When orthorhombic WNbO4 in Cmmm (biaxial ε_∥ = +3%, (001) plane) is calculated with PET-MAD-S 1.6 (machine-learned potential) (remark: without LO-TO splitting), the highest optical phonon frequency at Γ is 595 cm⁻¹.
When BaCoPdAs2 in I-4m2 is calculated with MACE-MPA-0 (machine-learned potential) (remark: not the ground state; without LO-TO splitting), the highest optical phonon frequency at Γ is 196 cm⁻¹.
When hexagonal PtAu in P-6m2 (biaxial ε_∥ = +1.5%, (0001) plane) is calculated with PET-OMAD-S (machine-learned potential) (remark: without LO-TO splitting), the highest optical phonon frequency at Γ is 173 cm⁻¹.
When Sr2HfTiO6 in Pmm2 is calculated with SevenNet-l3i5+D3(BJ) (machine-learned potential) (remark: without LO-TO splitting), the highest optical phonon frequency at Γ is 767 cm⁻¹.
We ran SevenNet-0 (machine-learned potential) on orthorhombic ZnHgSeTe in Pmm2 (biaxial ε_∥ = +1%, (100) plane) (remark: without LO-TO splitting) and found that its highest optical phonon frequency at Γ is 157 cm⁻¹.
When cubic CsO4Cl (+3.6% (111) biaxial strain, out-of-plane dimension fixed) is calculated with revPBE (remark: without LO-TO splitting), the highest optical phonon frequency at Γ is 997 cm⁻¹.
When gamma-InSe in R3m is calculated with PBE+D3(BJ) (remark: without LO-TO splitting), the highest optical phonon frequency at Γ is 223 cm⁻¹. As measured, InSe (R3m) has a highest zone-centre phonon of 227 cm⁻¹ (gamma (layered), Raman).
We ran Stillinger-Weber (force field) on Zn4SSe2Te in Cm (remark: without LO-TO splitting) and found that its highest optical phonon frequency at Γ is 429 cm⁻¹.
We ran PET-OMat-S (machine-learned potential) on hcp cobalt (biaxial ε_∥ = -1.2%, (0001) plane) (remark: without LO-TO splitting) and found that its highest optical phonon frequency at Γ is 268 cm⁻¹.
When MgZnO2 in I41/amd (+1% uniaxial strain along [100]) is calculated with DFT-PBEsol (remark: without LO-TO splitting), the highest optical phonon frequency at Γ is 498 cm⁻¹.
We ran PET-OMAD-S (machine-learned potential) on Sc4InAlN6 in Cm (remark: without LO-TO splitting) and found that its highest optical phonon frequency at Γ is 672 cm⁻¹.
When monoclinic Al2TaSbO8 in P2 is calculated with PET-OMAD-S (machine-learned potential) (remark: without LO-TO splitting), the highest optical phonon frequency at Γ is 823 cm⁻¹.